According to HSE06@PBE, TaSbO5 (I4mm) has a computed energy gap of 3.81 eV.
At the DFT (PBE) level, Ge3Si3N8 (C2) (-1% [100] uniaxial strain) shows a first-shell Ge bond distance (max.) of 1.881 Å and an average transverse strain of 0.248 %.
At the DFT (PBE) level, Ru2CoNiSi8 (C2/m) shows a shortest center-to-vertex distance in the Si coordination polyhedron of 2.198 Å and a first-shell Si bond distance (max.) of 2.948 Å.
At the PBE+D3(BJ) level, vanadyl arsenate (VAsO5) (P-1) (+1% (001) biaxial strain) shows an E_strain of 0.993 meV atom⁻¹ and an avg. in-plane stress (+ = tension) of 1.309 GPa.
At the MACE-MPA-0+D3(BJ) (machine-learned potential) level, BaSnTi2O6 (I4mm) (remark: doubtful: it relaxed to a cell whose proportions differ from the given one's by over 8%; without LO-TO splitting) shows a highest optical phonon frequency at Γ of 803 cm⁻¹.
According to DFT (LDA), Ti2SeS (Pmm2) (+3.6% (010) biaxial strain) has a cell length a of 3.361 Å, a b-axis length of 3.198 Å, a lattice parameter c of 5.885 Å, a density of 5.428 g/cm3, an average distance from each atom to its closest neighbor of 2.515 Å and a shortest center-to-vertex distance in the S coordination polyhedron of 2.496 Å.
According to DFT (PBE), Pb3STe2 (I4/mmm) (remark: doubtful: it includes the strain energy of another functional's geometry) has a formation energy per atom of -0.39 eV/atom.
According to DFT (LDA), Hf2TaTiO8 (Pmm2) (remark: doubtful) has a D(E) averaged from about 0.4 eV below to about 0.4 eV above E_F of 0.286 states/eV per atom and a spin polarization near the Fermi level of 61.40 %.
At the DFT (PBE) level, Al3BP4 (P-43m) shows a total (electronic + ionic) dielectric constant of 11.1.
At the rev-vdW-DF2 level, SnReS3Se (P3m1) shows a volume of 21.1 Å3/atom.
At the rev-vdW-DF2 level, WMo2ReS8 (Imm2) ((010)-plane biaxial strain: +2.4%, cell clamped out of plane) shows a computed energy gap of 0.00 eV.
According to PW91, Nb2GeS (Imm2) (remark: doubtful) has a D(E) averaged from about 0.2 eV below to about 0.2 eV above E_F of 0.197 states/eV per atom.
According to DFT (r2SCAN), C15 LaMg2 (Fd-3m) has a density of 3.676 g/cm3, an average distance from each atom to its closest neighbor of 3.284 Å, a cell length a of 8.783 Å and a mean distance d_avg of the 6 nearest atoms from the Mg site of 3.105 Å. In the lab, LaMg2 (Fd-3m) shows a density of 3.677 g/cm³ and a = 8.774 Å (C15).
According to DFT (r2SCAN), cupric oxide (CuO) (P42/mmc) (-0.8% (001) biaxial strain) has a volume of 10.7 Å3/atom. Experimentally, unstrained CuO (C2/c) has a volume of 10.13 Å³/atom (diffraction).
At the DFT (PBE) level, ZnGaAl (P4mm) shows a formation energy per atom of 0.07 eV/atom.
At the r2SCAN+rVV10 level, Sn3C2 (Imm2) (remark: doubtful: it includes the strain energy of another functional's geometry) shows a formation energy per atom of 0.96 eV/atom.